Calculations on AlIrFeTa (F-43m, No. 216) with HSE yield a volume per atom of 14.2 A^3/atom.
Calculations on Ti3NbGa2N2 (P3m1) with SevenNet-0 (machine-learned potential) yield a volume per atom of 13.5 A^3/atom.
With GGA-PBEsol, we obtain for HgNiF6 (R-3, No. 148) a volume per atom of 12.8 A^3/atom.
With GGA-PBEsol, we obtain for Zn5MgTe6 (P-31m, No. 162) a volume per atom of 23.4 A^3/atom.
Calculations on AuH4WNS4 (I-4, No. 82) with rVV10 yield a volume per atom of 16.7 A^3/atom.
As measured, NiCN2 (P63/mmc) has a volume of 9.98 Å³/atom (293 K, diffraction). With r²SCAN, we obtain for NiCN2 (Cmcm) a volume per atom of 9.8 A^3/atom.
Calculations on AuKC2 (P4/mmm, No. 123) with GGA-PBEsol yield a volume per atom of 23.1 A^3/atom.
Experimentally, Al2O3 (R-3c) has a volume of 8.50 Å³/atom (diffraction). Calculations on Al2O3 (Pnnm) with r²SCAN yield a volume per atom of 13.3 A^3/atom.
Calculations on SnGe3C2 (Cm, No. 8) (at p = 8 GPa) with HSE12s yield a volume per atom of 15.2 A^3/atom.
In the lab, GaN (P63mc) shows a volume of 11.52 Å³/atom (diffraction). With GGA-PBEsol, we obtain for gallium nitride (GaN) (P42/mnm, No. 136) a volume per atom of 11.9 A^3/atom.
Calculations on BiRbSeTe (R3m, No. 160) with HSE yield a volume per atom of 35.5 A^3/atom.
Calculations on FeCo2Si (Fm-3m, No. 225) ((001)-plane biaxial strain: +2.25%) with r²SCAN yield a volume per atom of 11.2 A^3/atom.
Calculations on Bi2CdSiN4 (I-42m, No. 121) (at p = 10 GPa) with PET-MAD-S 1.6 (machine-learned potential) yield a volume per atom of 15.0 A^3/atom.
With LDA, we obtain for TFE (C2F4) (P21/c, No. 14) (at p = 4 GPa) a volume per atom of 9.3 A^3/atom.
With GGA-PBEsol, we obtain for Sn2Ir2LaCa (P4mm, No. 99) a volume per atom of 23.3 A^3/atom.
With OFR2, we obtain for PtNa2S2 (Immm, No. 71) a volume per atom of 19.5 A^3/atom.
Calculations on W2NbHfC4 (Cmmm, No. 65) with PET-MAD-S 1.6 (machine-learned potential) yield a volume per atom of 11.0 A^3/atom.
With HSE, we obtain for NiK4P2S8 (P-1, No. 2) a volume per atom of 27.1 A^3/atom.
Calculations on AlGaN2 (P4/nmm, No. 129) (at p = 10 GPa) with PBEsol+D3 yield a volume per atom of 8.6 A^3/atom.
As measured, Hf3N4 (I-43d) has a volume of 10.75 Å³/atom (diffraction). With GGA-PBEsol, we obtain for hafnium(IV) nitride (Hf3N4) (R-3m, No. 166) a volume per atom of 11.7 A^3/atom.
Measurements on BN (P63/mmc) find a volume of 9.04 Å³/atom (diffraction). With rev-vdW-DF2, we obtain for h-boron nitride (P63/mmc, No. 194) a volume per atom of 8.9 A^3/atom.
Calculations on BaPt2B2C (I4/mmm) with LDA yield a volume per atom of 13.7 A^3/atom.
With r²SCAN, we obtain for Ga2SeS2 (Imm2) a volume per atom of 22.9 A^3/atom.
Calculations on AgCa2 (I4/mmm, No. 139) with r2SCAN+D4 yield a volume per atom of 30.5 A^3/atom.
Calculations on NbAlCaSrO6 (F-43m, No. 216) with r2SCAN+D3(BJ)-ATM yield a volume per atom of 11.5 A^3/atom.
With rVV10, we obtain for PtLaZn (P4/nmm, No. 129) a volume per atom of 22.9 A^3/atom.
With GGA-PBEsol, we obtain for Mg2SSe (I-42d, No. 122) a volume per atom of 24.3 A^3/atom.
In the lab, WO3 (P4/nmm) shows a volume of 13.83 Å³/atom (diffraction). With HSEsol, we obtain for tungsten(VI) oxide (WO3) (P4/nmm, No. 129) a volume per atom of 13.6 A^3/atom.
With MACE-MPA-0 (machine-learned potential), we obtain for ZnSn2PbSe2S2 (Cm, No. 8) a volume per atom of 27.6 A^3/atom.
Calculations on Bi2Sc6PS3 (C2/m, No. 12) with PET-OMAD-S (machine-learned potential) yield a volume per atom of 20.1 A^3/atom.
Calculations on ZnPdSc2 (P4/mmm, No. 123) with BEEF-vdW yield a volume per atom of 18.7 A^3/atom.
With PET-OMat-S (machine-learned potential), we obtain for V3IrPt2 (C2/m) a volume per atom of 14.1 A^3/atom.